Simulation summary

Crystal & Space group & Case & experiment & Functional & Remark & Result \\
\hline
Al4 In2 N5 P1 & P3m1, trigonal & - & - & DFT-r2SCAN & - & theoretical E$_{g}$ 0.0 eV \\
ScZrNi2 & P4/mmm & - & - & DFT-HSE06 & - & elastic constant C$_{13}$ 76.14 GPa; elastic constant C$_{33}$ 181.2 GPa; elastic constant C$_{44}$ 36.25 GPa; VRH Poisson's ratio 0.326; aggregate compressional wave velocity V$_{P}$ 5.262 km s⁻¹; S-wave velocity of the polycrystalline material 2.671 km s⁻¹ \\
Cu2 Hg1 Se2 Si1 Te2 & C2, monoclinic & - & - & PET-MAD-S 1.6 (machine-learned potential) & - & formation energy per atom -0.2 eV/atom \\
Ag1 Cu1 S1 Se3 Si1 Sr1 & P1, triclinic & - & - & DFT-PBEsol & without LO-TO splitting & highest phonon wavenumber at q = 0 (without LO–TO splitting) 482 cm^-1 \\
Al1 Ga1 Ni2 & P4/mmm, tetragonal & constrained to the Pd$_{2}$AlGa lattice & - & DFT-r2SCAN & - & mean nearest-neighbour (NN) spacing 2.650 Å; mean distance between the nickel site and the 8 closest atoms 2.650 Å \\
inverse Heusler Fe$_{2}$CoSi & - & - & a = 5.64 Å (polycrystal, 295 K, powder X-ray diffraction) & DFT-r2SCAN & - & ρ 7.657 g/cm³; mean nearest-neighbour (NN) spacing 2.410 Å; cell parameter a 5.565 Å; mean distance between the silicon site and the 8 closest atoms 2.410 Å \\
Pd2P & Fm-3m & - & - & PET-OMat-S (machine-learned potential) & without LO-TO splitting & highest phonon wavenumber at q = 0 (without LO–TO splitting) 257 cm^-1 \\
MgYZn2In & I-4m2 & - & - & DFT-PBEsol & - & K$_{0}$ 69 GPa \\
yttrium oxytelluride (Y$_{2}$O$_{2}$Te) & I4/mmm, tetragonal & - & - & DFT-PBEsol & doubtful & lattice thermal conductivity in the c direction at 300 K 2.135 W/mK \\
Cs2 H5 Li3 & C2/m, monoclinic & - & - & r2SCAN+D4 & doubtful: it includes the strain energy of another functional's geometry & formation energy per atom -0.4 eV/atom \\
K1 Li1 S2 Zn1 & I-4m2, tetragonal & - & - & DFT-HSE06 & - & theoretical E$_{g}$ 3.7 eV \\
B11 TiAu & P4/nmm, tetragonal & - & - & PBEsol+DMFT & - & maximum long-time d-shell magnetic moment in the paramagnetic phase 0.055 μ_B; largest instantaneous d-shell magnetic moment 1.657 μ_B; quasiparticle mass renormalization 1.147 \\